Within HSE06+D3(BJ), alpha-oxygen (at 4.5 GPa) is found to have a lowest Γ-point phonon frequency excluding acoustic modes (imaginary reported as negative) of 179.2 cm^-1.

ZnAgPt2 (P4/mmm) (at 6 GPa) was studied in SOGGA, where its lowest Γ-point phonon frequency excluding acoustic modes (imaginary reported as negative) equals 82.53 cm^-1.

In2Sc3YN6 (P3m1) (ε_biax = +4.5% in the (10-10) plane) was studied in HISS, where its lowest Γ-point phonon frequency excluding acoustic modes (imaginary reported as negative) equals 52.13 cm^-1.

NiHfP (P-6m2) was studied in GGA-PBEsol (remark: without LO-TO splitting), where its highest-frequency Γ mode without LO–TO splitting equals 450 cm^-1.

Within vdW-DF-cx, ordered TiNbSe0.5S0.5 (Imma) (remark: doubtful: it includes the strain energy of another functional's geometry) is found to have a mixing energy relative to TiNbSe and TiNbS in the P4/nmm structure of 7.417 meV atom⁻¹.

Au2LaSrP2 (P-3m1) (-3.6% [11-20] uniaxial strain, lateral dimensions fixed) was studied in GGA-PBEsol, where its density of states within about 0.2 eV of the Fermi energy equals 0.368 states/eV per atom, its E(ε) − E(0) equals 17.02 meV atom⁻¹ and its σ_uniaxial (tensile > 0) equals -7.132 GPa.

Within GGA-PBEsol, costibite (cobalt sulfoantimonide) is found to have a cell volume per atom of 16.5 Å^3/atom. When CoSbS (Pmn21) is measured, the volume is 17.15 Å³/atom (diffraction).

1T-tantalum(IV) selenide (+2% [1-100] uniaxial strain, lateral dimensions fixed) was studied in GGA-PBEsol, where its density of states within about 0.2 eV of the Fermi energy equals 0.560 states/eV per atom and its average Fermi velocity equals 4.909 10⁵ m/s.

BaZn2Sb (P4mm) was studied in r²SCAN, where its computed VBM–CBM gap equals 0.00 eV.

Within r2SCAN+D3(BJ), Au4H4SeS3 (Cm) ((100)-plane biaxial strain: -2.4%, cell clamped out of plane) (remark: without LO-TO splitting) is found to have a highest-frequency Γ mode without LO–TO splitting of 2474 cm^-1.

Within r²SCAN, MgRb2ICl3 (Immm) (remark: doubtful: the cell and its end members may not have kept one structure) is found to have a mixing energy relative to Rb2MgI4 and Rb2MgCl4 in the I4/mmm structure of 74.63 meV atom⁻¹.

IrV2Ti2 (I4/mmm) was studied in DFT-LDA, where its ΔE_f equals -0.46 eV per atom.